## Nb5W4 (I4/mmm), (110) surface
DFT (r2SCAN) results
work function: 4.6 eV

## Bi7 In8 O24 Y1 (No. 1)
r²SCANh results
net moment: 0.0 μB per atom

## B2 C1 Th1 (No. 166), (011̄2) surface plane
DFT-PBEsol results
surface energy: 1.8 J/m²

## Li1 Rb1 Se1 (No. 129)
r²SCAN+rVV10 results
bulk modulus: 26 GPa

## Ti3O5 (Cmcm), neutral O vacancy
DFT (r2SCAN) results
change of the net moment by a vacancy: 0.00 μB

## Co1 Mo11 Si24 (No. 1)
r²SCANh results
volume: 13 Å³ per atom

## Sr1 Te3 Zr1 (No. 62), elements: metals
r²SCAN+rVV10 results
energy of the cheapest swap of two unlike atoms: 2.70 eV

## B1 La1 Pt1 Rh3 (No. 191), (0001) surface plane
RPBE results
remark: on the LaPt2 side of (0001), with the saddle 1.93 eV below the gas
barrier to splitting gaseous O2 in RPBE: 0.00 eV

## zirconium magnesium molybdate (No. 33)
HSEsol results
energy of formation: -2.4 eV per atom

## A-site-ordered perovskite YCu₃Mn₄O₁₂
DFT (r2SCAN) results
volume: 9 Å³ per atom
measured: volume = 9.54 Å³/atom (diffraction)

## CuMg3O4 (Pm-3m)
DFT (r2SCAN) results
volume: 9 Å³ per atom

## La2IrO6 (P21/c)
DFT (r2SCAN) results
shear modulus: 38 GPa
Young's modulus: 99 GPa

## lithium metavanadate (No. 2)
TASK results
calculated excess of the least direct gap over the band gap in TASK: 0.02 eV

## Ga4 O9 Sr3 (No. 2), (1 0 0) surface plane
band alignment in G0W0 (on r²SCAN's bands) results
ionisation energy by G0W0: 7.08 eV
electron affinity by G0W0: 1.53 eV

## Ta6Zn7 (R-3m)
DFT (r2SCAN) results
bulk modulus: 180 GPa

## FeZr31N32 (Pm-3m)
DFT (r2SCAN) results
remark: the magnetic order is undecided
net moment: 0.0 μB per atom

## NiAs-type PtSn (P63/mmc)
r²SCAN+rVV10 results
density: 12.99 g/cm³
cohesive energy: 5.41 eV/atom
states at Fermi level: 0.337 per eV per atom
measured: density = 13.18 g/cm³ (niggliite, nickeline group)

## L-Mg₂NF
DFT (r2SCAN) results
net moment: 0.0 μB per atom

## As1 Bi3 S3 (No. 11), neutral S vacancy defect, S-rich
DFT (r2SCAN) results
defect formation energy: 1.5 eV

## MgZn2S3 (Cmc21), interstitial P
the study of a defect (r²SCAN, against HSE06's band edges) results
defect's formation energy in mid-gap, under the growth that favours it: 3.14 eV
interstitial's formation energy in mid-gap, from its element: 3.14 eV

## Rb2Cu2ZrS4 (P42/mcm)
DD-r²SCANH with spin-orbit coupling results
calculated band gap: 3.8 eV

## Be1 Cd4 Te5 (No. 119), (1110) surface plane
band alignment in G0W0 (on r²SCAN's bands) results
ionisation energy by G0W0: 6.18 eV
electron affinity by G0W0 at the most stable face: 4.10 eV

## Cu1 Hg8 Se12 Zn3 (No. 1)
r²SCAN+rVV10 results
volume: 26 Å³ per atom

## Hf2TcSi2 (P4/mbm)
DFT (r2SCAN) results
calculated band gap: 0.0 eV